First-principles data

formula  space group  case  theory  volume [Å3/atom]  experimental value
orthorhombic La2MnCoSi6  Amm2  -2.25% biaxial strain in the (001) plane  MACE-MPA-0 (machine-learned potential)  17  -
tetragonal Pb5S4Se  I4/mmm  -  r2SCAN+rVV10  27  -
anti-CdI2-type dititanium oxide  -  -2% uniaxial strain along [1-100]  OFR2  12  -
orthorhombic platinum ditelluride  Pnnm  -  HSE06 hybrid DFT  26  PtTe2 (P-3m1): volume = 24.43 Å³/atom (diffraction)
hexagonal WC  P-6m2  -  OFR2  10  volume = 10.32 Å³/atom (diffraction)
rock-salt GaTe  Fm-3m  -  r2SCAN meta-GGA  25  GaTe (C2/m): volume = 29.94 Å³/atom (diffraction)
tetragonal fluorine  I4/m  at 0.5 GPa  PBEsol+D3(BJ)  14  -
tetragonal SnGe2SiO8  P-4  -  optB88-vdW  17  -
orthorhombic SnPb3STeSe2  Pmm2  -  PET-OMat-S (machine-learned potential)  31  -
orthorhombic Cd4HgSe2Te3  Imm2  -  BEEF-vdW  35  -
cubic Pd2CuAs  Fm-3m  -  HSE06 hybrid DFT  14  -
NiAs-type barium monoxide  P6_3/mmc  -  DFT (PBEsol)  20  -